TM gives Au2InSn [#119] a formation energy of -0.06 eV/atom.

Stillinger-Weber (force field) gives HgZn5S3Se3 [P3m1] a volume of 22.2 Å³/atom.

PBEsol on HSE06 bands with spin–orbit coupling predicts that zinc-blende CdSe [#216] (+1.5% uniaxial deformation along [111]) has an electron mobility at 300 K (mean over directions) of 762.2 cm²/(V s), an electron mobility at 300 K (along the stress) of 775.7 cm²/(V s), an electron mobility at 300 K (across the stress, on average) of 755.5 cm²/(V s), a hole mobility at 300 K (mean over directions) of 52.02 cm²/(V s), a hole mobility at 300 K (along the stress) of 30.89 cm²/(V s) and a hole mobility at 300 K (across the stress, on average) of 62.59 cm²/(V s). In experiments on unstrained CdSe (zincblende, F-43m), the hole mobility is 10 cm²/(V s) (intrinsic). In experiments on unstrained CdSe (β, F-43m), the electron mobility is 500 cm²/(V s) (single crystal, 300 K, largest measured, nearly pure).

DFT-r2SCAN predicts that Y3Cu [#123] has a resistivity from phonons at 300 K (in the basal plane) of 72.34 μΩ cm, a resistivity from phonons at 300 K (along c) of 225.8 μΩ cm, an electron-phonon coupling constant λ of 0.894 and an electrons' mean free path at 300 K of 1.704 nm.

DFT (LDA) predicts that TiPdAu [I4mm] (-1.5% biaxial strain in the (110) plane) has a density of states within about 0.2 eV of the Fermi level of 0.500 states/eV per atom, a mean Fermi velocity of 3.745 10⁵ m/s, an energy relative to the unstrained cell of 9.887 meV/atom and a mean in-plane stress, positive in tension of -7.081 GPa.

HSE06+D3 predicts that N [P-1] has a volume of 21.0 Å³/atom.

PET-MAD-S 1.6 (machine-learned potential) gives RaSrSTe [#160] (+1% uniaxial deformation along [0001]) a volume of 36.6 Å³/atom.

DFT-PBEsol predicts that GaAl3N4 [#38] (-1% uniaxial deformation along [100]) has a calculated band gap of 3.04 eV. Experiment gives Al0.75Ga0.25N (alloy, wurtzite, P63mc) a band gap of 5.25 eV (film, 300 K, deep-UV photoluminescence).